tetragonal MgZn5O6 (No. 115) | rigid-ion Morse (force field) | volume 14.4 Å³ per atom
tetragonal MgSn2ZnO4 (No. 123) | GGA-PBEsol | volume 13.3 Å³ per atom
HfTi2VO8 (P-1) | GGA-PBEsol | volume 10.7 Å³ per atom
monoclinic Al4P3As (No. 8) | GGA-PBE | volume 21.6 Å³ per atom
monoclinic SnGeS2Se2 (No. 10) | PBE+D3(BJ) | volume 22.2 Å³ per atom
monoclinic MgCd4HgSe4S2 (No. 8) | r²SCAN | volume 27.4 Å³ per atom
monoclinic FeTeO4F (No. 15) | GGA-PBEsol (remark: not the ground state) | volume 14.2 Å³ per atom
fluorite-type NiSi2 | MACE-MPA-0 (machine-learned potential) | volume 13.5 Å³ per atom [lab value: volume 13.17 Å³/atom (diffraction)]
orthorhombic GaAl5As5P (No. 25) | PET-OMat-S (machine-learned potential) | volume 23.1 Å³ per atom
orthorhombic SnS (No. 62) | PET-OMAD-S (machine-learned potential) | volume 23.2 Å³ per atom [lab value: volume 24.31 Å³/atom (diffraction)]
rock-salt NaCl | LDA | volume 20.6 Å³ per atom [lab value: volume 22.43 Å³/atom (298 K, diffraction)]
PtGe2 (Pnnm) | GGA-PBE | volume 18.5 Å³ per atom [lab value: volume 17.39 Å³/atom (diffraction)]
orthorhombic TaVSi4 (No. 22) | PET-OMat-S (machine-learned potential) | volume 13.9 Å³ per atom
L12 Pd3Fe | SevenNet-0 (machine-learned potential) | volume 14.8 Å³ per atom
hexagonal TaSiC2 (No. 186) | GGA-PBE | volume 12.5 Å³ per atom
Hf3MoW2N6 (P3) | GGA-PBE | volume 11.7 Å³ per atom
rhombohedral CdSnAs2 (No. 166) | PET-MAD-S 1.6 (machine-learned potential) | volume 22.7 Å³ per atom
cubic In4Sb3As (No. 215) | MACE-MPA-0 (machine-learned potential) | volume 34.5 Å³ per atom
K2BiSbO6 (R3) | PBEsol+D3 | volume 16.4 Å³ per atom
NiCu3 (C2/m) | PET-OMat-S (machine-learned potential) | volume 11.5 Å³ per atom
cubic Li2AuGa (No. 216) | r²SCAN | volume 14.7 Å³ per atom [lab value: volume 14.81 Å³/atom (diffraction)]
orthorhombic TiIrO4 (No. 65) | GGA-PBEsol | volume 10.5 Å³ per atom
rhombohedral Cd4HgS5 (No. 160) | GGA-PBEsol | volume 24.9 Å³ per atom
RbAgB2F8 (Amm2) | GGA-PBEsol | volume 15.9 Å³ per atom
monoclinic MgScZr6Si8 (No. 5) | GGA-PBE | volume 17.8 Å³ per atom
L10 PtFe | SevenNet-0 (machine-learned potential) | volume 14.1 Å³ per atom [lab value: volume 13.80 Å³/atom (diffraction)]
Sr2CuO4 (I4/mmm) | GGA-PBEsol | volume 12.8 Å³ per atom
orthorhombic InTaO4 (No. 63) | GGA-PBE | volume 15.5 Å³ per atom [lab value: InTaO4 (P2/c): volume 11.98 Å³/atom (diffraction)]
Na4SbVAs4 (I222) | GGA-PBE | volume 27.7 Å³ per atom
K3NaTe2O8 (P-3m1) | MACE-MPA-0 (machine-learned potential) | volume 18.7 Å³ per atom
CaSrZr2O6 (Amm2) | rigid-ion Morse (force field) | volume 14.3 Å³ per atom
zinc-blende ZnS (No. 216) | PBE+U+D3(BJ) | volume 19.6 Å³ per atom [lab value: volume 20.51 Å³/atom (diffraction)]